CuY2S3 (space group P-3m1)
functional: DFT (PBEsol)
lowest zone-centre optic mode frequency (negative when imaginary): -74.03 1/cm

Ba3SiSe5 (space group #140)
functional: r2SCAN meta-GGA
unit cell dimension a: 8.800 Å
lattice parameter c: 14.19 Å
volumetric mass density: 5.047 g/cm3
average nearest-neighbor distance ⟨dNN⟩: 2.733 Å
experimental value: Ba3SiSe5 (orthorhombic, Pnma): density 5.035 g/cm³ (calculated from X-ray cell)

Tl2KRbBr2Cl2 (space group #10)
functional: mBEEF
mixing enthalpy with respect to P2/m RbKTl2Cl4 and P2/m RbKTl2Br4: 10.44 meV atom⁻¹

wolframite-type MoMgO4 (space group #13), biaxial ε∥ = -2.4%, (001) plane
functional: DFT (PBEsol)
ε(0): 15.6
experimental value: unstrained MoMgO4 (C2/m): static permittivity 7.07 (ceramic, microwave frequency)

Y2N (space group #166)
functional: HSE06 hybrid DFT
remark: without LO-TO splitting
maximum zone-center phonon frequency (no LO-TO splitting): 387 1/cm

CoMn3 (space group #47)
functional: PBEsol+SOC
magnetization M: 0.00 μB/atom

monoclinic Ga2O3, biaxial ε∥ = +2.4%, (100) plane
functional: DFT (PBEsol)
total energy per atom referenced to zero strain: 8.555 meV atom⁻¹
average in-plane stress (σxx + σyy)/2 (tensile > 0): 5.353 GPa

Al2AgTa (space group #123)
functional: HISS+SOC
calculated band gap Eg: 0.00 eV

GeSiC2 (space group #160), applied [1-100]–[0001] shear of +1.2%
functional: r2SCAN meta-GGA
average nearest-neighbor distance ⟨dNN⟩: 1.773 Å
minimum first-shell distance around Si: 1.926 Å
first-shell Si bond distance (max.): 1.933 Å

NbMo3 (space group Fm-3m)
functional: r²SCAN+SOC
ΔEf: -0.09 eV atom⁻¹

Pb2Mg2PAs3 (space group #5)
functional: DFT (PBEsol)
ΔEf: -0.09 eV atom⁻¹

corundum-type V2O3 (space group R-3c), -1.2% biaxial strain in the (10-10) plane
functional: DFT-LDA
magnetization M: 0.50 μB/atom

Ga2InSb2As (space group #44)
functional: r2SCAN meta-GGA
calculated band gap Eg: 0.29 eV

Ca2HfZrSbP3 (space group Pm), at 1 GPa
functional: DFT-LDA
calculated band gap Eg: 0.00 eV

LaLuScMg3 (space group I4/mmm)
functional: r2SCAN meta-GGA
remark: without LO-TO splitting
maximum zone-center phonon frequency (no LO-TO splitting): 239 1/cm

ZnMn3O4 (space group #215)
functional: r²SCAN+rVV10
remark: not the ground state
cell volume per atom: 12.9 Å3/atom

FeLaGe3 (space group #107), biaxial ε∥ = -2.25%, (001) plane
functional: r2SCAN meta-GGA
remark: without LO-TO splitting
maximum zone-center phonon frequency (no LO-TO splitting): 312 1/cm

NiZn3Ru4P4 (space group #215)
functional: DFT (PBEsol)
lowest zone-centre optic mode frequency (negative when imaginary): 91.77 1/cm

trigonal Se
functional: r²SCAN+D3(BJ)
remark: doubtful: it relaxed to a cell whose proportions differ from the given one's by over 8%
cell volume per atom: 27.1 Å3/atom
experimental value: volume 27.10 Å³/atom (diffraction)

ZrPt3S5Te3 (space group #156)
functional: r²SCAN+D3(BJ)
remark: without LO-TO splitting
maximum zone-center phonon frequency (no LO-TO splitting): 324 1/cm

AlGaInN3 (space group #156), biaxial ε∥ = -2%, (11-20) plane
functional: r2SCAN meta-GGA
lowest zone-centre optic mode frequency (negative when imaginary): 91.79 1/cm
average κL at room temperature: 69.64 W m-1 K-1
lattice thermal conductivity κ⊥ (normal to c) at room temperature: 83.97 W m-1 K-1
κL along the c axis at room temperature: 40.99 W m-1 K-1
mean phonon thermal conductivity κph at room temperature, excluding phonon-isotope scattering: 71.64 W m-1 K-1

B2 MnNi (space group #221), +3% strain applied along the [001] axis
functional: HSE06 hybrid DFT
lowest zone-centre optic mode frequency (negative when imaginary): 250.0 1/cm

SnGaSb (space group #164)
functional: DFT (PBEsol)
ΔEf: -0.02 eV atom⁻¹

Pt2IrMo3 (space group #123)
functional: r2SCAN meta-GGA
cell volume per atom: 15.0 Å3/atom

Zn5HgS5Se (space group #156)
functional: r2SCAN meta-GGA
volumetric mass density: 5.037 g/cm3
average nearest-neighbor distance ⟨dNN⟩: 2.358 Å
unit cell dimension a: 3.891 Å
lattice parameter c: 19.28 Å
average of the 4 shortest interatomic distances from the Hg site: 2.521 Å

CuAu (space group #51)
functional: r2SCAN meta-GGA
near-Fermi-level density of states (DOS, window half-width ≈ 0.2 eV): 0.268 states/eV per atom
⟨vF⟩: 10.86 10⁵ m/s
energy relative to the I41/amd phase: -17.02 meV atom⁻¹

ReV (space group #221)
functional: PBEsol+SOC
near-Fermi-level density of states (DOS, window half-width ≈ 0.2 eV): 0.469 states/eV per atom
⟨vF⟩: 5.051 10⁵ m/s

SnY6SiC2 (space group #225)
functional: r2SCAN meta-GGA
remark: without LO-TO splitting
maximum zone-center phonon frequency (no LO-TO splitting): 504 1/cm

PbGeSnSSe2 (space group #38)
functional: SevenNet-0 (machine-learned potential)
remark: doubtful: the cell and its end members may not have kept one structure
mixing enthalpy with respect to I4mm Pb2SnSSe2 and I4mm Ge2SnSSe2: 9.438 meV atom⁻¹

Al9Nb2Ti (space group #69)
functional: DFT (PBEsol)
lowest zone-centre optic mode frequency (negative when imaginary): 126.9 1/cm

FeYSi (space group #129)
functional: PET-OMat-S (machine-learned potential)
remark: without LO-TO splitting
maximum zone-center phonon frequency (no LO-TO splitting): 376 1/cm

LaAl (space group #221)
functional: r2SCAN meta-GGA
calculated band gap Eg: 0.00 eV
experimental value: LaAl (Cmcm): band gap 0 eV (a metal, no gap)